PBEsol gives AuInBi [P63mc] a N(E) within ~0.2 eV of EF of 0.482 states/eV per atom.
In the lab, RbIO3 (R3m) shows an optical gap of 4.0 eV (at an unstated temperature). RS-DDH gives rhombohedral RbIO3 [R3c] a calculated band gap of 5.0 eV.
PBEsol+DMFT gives hexagonal PbFe3Si2 [P-6m2] a largest persistent d-electron local moment in the paramagnet of 1.345 μ_B, a largest unscreened (instantaneous) d-shell local moment of 2.085 μ_B and a quasiparticle mass enhancement 1/Z of 3.340.
PBEsol predicts that tetragonal Si2CGe [I-42d] (-1.5% biaxial strain in the (001) plane) has a volume of 15 Å3/atom.
DD-r²SCANH predicts that Ca3MgC8 [Immm] has a calculated band gap of 4.4 eV.
r2SCAN predicts that tetragonal AuB [P4/nmm] has a crystallographic density Dx of 13.90 g/cm^3, an avg. NN distance rNN of 2.217 Å, an a of 3.088 Å, a lattice parameter c of 5.206 Å and a mean distance between the gold site and the 4 closest atoms of 2.251 Å.
SCAN gives tetragonal YCaNO [P4/mmm] a volume of 14 Å3/atom.
rVV10 predicts that SnIn2Se2Te2 [R3m] has a lowest optical-branch frequency at the BZ center (negative for an imaginary mode) of 28.21 cm^-1.
r²SCAN+rVV10 gives BeTe [P42/mnm] an E_f of -0.4 eV per atom.
When CoPtO2 (R-3m) is measured, the band gap is 0 eV (delafossite 3R, metallic, no gap). HSE06 predicts that CoPtO2 delafossite has a calculated band gap of 0.0 eV.
r2SCAN predicts that BaMg6In2 [P4/mmm] (remark: without LO-TO splitting) has a top zone-centre optical mode of 251 cm^-1.
OFR2 gives MgAgAs-type PtTiGe a volume of 17 Å3/atom.
PBEsol gives chalcopyrite-type CuPN2 a volume of 9 Å3/atom.
rev-vdW-DF2 gives LiIrS2 [P-3m1] a directionally averaged hole effective mass (harmonic mean) of 0.746 m₀, an isotropic shear modulus μ (Hill approximation) of 45.21 GPa, a Hill-averaged Young's modulus of 113.8 GPa, a C11 of 198.3 GPa and a C12 of 64.78 GPa.
MACE-MPA-0 (machine-learned potential) gives TaNb3As2P2 [Cm] (-2.4% biaxial strain in the (001) plane) a strain energy Es of 21.58 meV per atom and a ⟨σ∥⟩ (tension positive) of -8.924 GPa.
TPSSh predicts that tetragonal AlIn2AsSb2 [I-4m2] has a calculated min. direct gap of 0.687 eV.